1. Sc3Ir2Pt (space group P4/mmm, no. 123): r²SCAN bulk modulus 170 GPa
2. β-iron(II) selenide (space group P4/nmm, no. 129): r2SCAN+rVV10 bulk modulus 29 GPa; vs experimental value: bulk modulus 30 GPa (tetragonal, high-pressure X-ray diffraction)
3. Ni2Si (dinickel silicide) (space group P-62m, no. 189): r²SCAN bulk modulus 216 GPa; vs experimental value: Ni2Si (orthorhombic Pbnm, Pnma): bulk modulus 147 GPa (x-ray diffraction)
4. Mg2Rh3Ge (space group P-3m1, no. 164): r²SCAN bulk modulus 165 GPa